Simulation summary

formula; space group; case; theory; remark; result; expt.
trizirconium tetranitride; Fd3̄m, No. 227; -; GGA-PBE; -; orientationally averaged effective hole mass (harmonic average) 0.643 m0; -
zinc blende boron antimonide; -; -; GGA-PBE; without LO-TO splitting; maximum zone-center phonon frequency (no LO-TO splitting) 586 1/cm; -
Mg₂Li; P6₃/mmc, No. 194; uniaxial strain ε = +1% along [0001]; PET-OMat-S (machine-learned potential); -; cell volume per atom 22 Å^3/atom; -
BiHgO₂; P4mm, No. 99; under an applied pressure of 2 GPa; r²SCAN; -; computed Eg 0.0 eV; -
14H-SiC; P3m1; +2% biaxial strain in the (0001) plane; GFN1-xTB (tight binding); -; orientationally averaged effective hole mass (harmonic average) 0.753 m0; unstrained SiC (4H, P63mc): hole mass 1 m_e (300 K)
NaK₅Se₃; P6̄2m, No. 189; -; PBE+D3; -; computed direct band gap 1.116 eV; -
WSnS₄; P2/m, No. 10; under an applied pressure of 4 GPa; rev-vdW-DF2; -; "unit-cell parameter a 5.264 angstrom; b 3.395 angstrom; cell length c 6.505 angstrom; volumetric mass density 6.163 g/cm³; average nearest-neighbor distance 2.431 angstrom; mean distance between the sulfur site and the 3 closest atoms 2.515 angstrom"; -
Ga₄P₂AsSb; R3m, No. 160; in the unit cell of In₄P₂AsSb; MACE-MPA-0+D3(BJ) (machine-learned potential); -; bulk modulus B0 19 GPa; -
LiMnPO4; Fdd2; -; mBJ; not the ground state; magnetic moment 0.7 μB per atom; -
BiAlSe3; R-3c; on the lattice of YAlSe3; GGA-PBE; doubtful; density of states within about 0.2 eV of the Fermi energy 0.099 states/eV per atom; -
cubic barium difluoride; -; -; DFT-LDA; -; bulk modulus B0 73 GPa; bulk modulus 58.12 GPa (fluorite, single crystal, 298 K, adiabatic, from single-crystal constants, ultrasonic pulse)
NiSrK₂N₆O₁₂; Fm3̄, No. 202; under an applied pressure of 1.5 GPa; GGA-PBEsol; -; magnetic moment 0.1 μB per atom; -
La2YLuO6; P3m1; -; GGA-PBEsol; -; electron effective mass 1.53 m0; -
Cu₂LaSi₂; I4/mmm, No. 139; uniaxial strain ε = +3% along [110]; r²SCAN; -; "density of states within about 0.2 eV of the Fermi energy 0.279 states/eV per atom; strain energy Es 6.177 meV atom⁻¹; uniaxial stress σ (positive in tension) 3.799 GPa"; -
caesium bismuth bromide perovskite; -; uniaxial strain ε = +4.5% along [11̄00]; GGA-PBEsol; without LO-TO splitting; maximum zone-center phonon frequency (no LO-TO splitting) 186 1/cm; unstrained Cs3Bi2Br9 (vacancy-ordered layered perovskite, P-3m1): highest zone-centre phonon 190 cm⁻¹ (300 K, Raman spectroscopy)
Ti4Co5Ni; P4/mmm; +1.6% uniaxial strain along [100]; GGA-PBE; -; "cell length c 14.05 angstrom; volumetric mass density 7.097 g/cm³; average nearest-neighbor distance 2.530 angstrom; distance from cobalt to the closest atom in its first coordination shell 2.476 angstrom; largest Co–ligand distance in the first coordination shell 3.050 angstrom; average lateral strain -0.641 %"; -
VWO5; I4mm; -; GGA-PBE; -; cell volume per atom 17 Å^3/atom; -
AlNi₃B₆O₁₅; R3, No. 146; -; PBE+U; -; "unit-cell parameter a 11.96 angstrom; cell length c 6.550 angstrom"; -
GaB₅N₃Sb₃; P3m1, No. 156; under an applied pressure of 4.5 GPa; rev-vdW-DF2; -; density of states within about 0.4 eV of the Fermi energy 0.230 states/eV per atom; -
Pb6SeTe5; P-3m1; +1% uniaxial strain along [11-20]; r²SCAN; -; average lateral strain -0.309 %; -
HfGeO4; P-4m2; at 5 GPa; DFT-LDA; -; computed Eg 1.1 eV; -
barium aluminum tantalate; P4/mmm, No. 123; -; MACE-MPA-0 (machine-learned potential); -; "Voigt–Reuss–Hill shear modulus 96.43 GPa; isotropic Young's modulus in the Voigt–Reuss–Hill (VRH) scheme 237.7 GPa; second-order elastic constant C11 284.6 GPa; second-order elastic constant C12 96.77 GPa; second-order elastic constant C13 100.2 GPa; second-order elastic constant C33 191.3 GPa"; -
NbVTaCN₂; Amm2, No. 38; +3% isotropic strain within the (010) plane; GGA-PBEsol; -; "density of states within about 0.4 eV of the Fermi energy 0.295 states/eV per atom; strain energy Es 32.63 meV atom⁻¹; average in-plane stress (tensile positive) 15.82 GPa"; -
WSnNa₆O₈; P2, No. 3; under biaxial strain of +2.4% in the (001) plane, other dimensions fixed; GGA-PBEsol; doubtful; orientationally averaged effective hole mass (harmonic average) 2.625 m0; -
B2 rhodium aluminide; Pm3̄m, No. 221; under an applied pressure of 3 GPa; r²SCAN; -; computed Eg 0.0 eV; -
GaB₁₂C₂; R3̄m, No. 166; -; DFT-LDA; doubtful: it includes the strain energy of another functional's geometry; formation energy per atom 0.0 eV/atom; -
InTe; -; sheet; GGA-PBE; -; min. optical phonon freq. at Γ (imag. as negative) 31.51 1/cm; -
ReVHf; Imma, No. 74; uniaxial strain ε = -1% along [100]; GGA-PBEsol; -; cell volume per atom 16 Å^3/atom; -
Nb2W2As3P5; Cm; +2% uniaxial strain along [010]; GGA-PBEsol; -; cell volume per atom 16 Å^3/atom; -
MoWTe₄; P6̄m2, No. 187; -1.5% isotropic strain within the (0001) plane; rev-vdW-DF2; -; "unit-cell parameter a 3.482 angstrom; cell length c 14.20 angstrom; volumetric mass density 8.803 g/cm³; average nearest-neighbor distance 2.725 angstrom; distance from tellurium to the closest atom in its first coordination shell 2.722 angstrom; largest Te–ligand distance in the first coordination shell 2.728 angstrom"; -
fluorite-type strontium dichloride; -; -; GGA-PBEsol; -; cell volume per atom 28 Å^3/atom; volume 28.30 Å³/atom (diffraction)
NiPd₂Si₆; Immm, No. 71; -; optB88-vdW; -; density of states within about 0.2 eV of the Fermi energy 0.313 states/eV per atom; -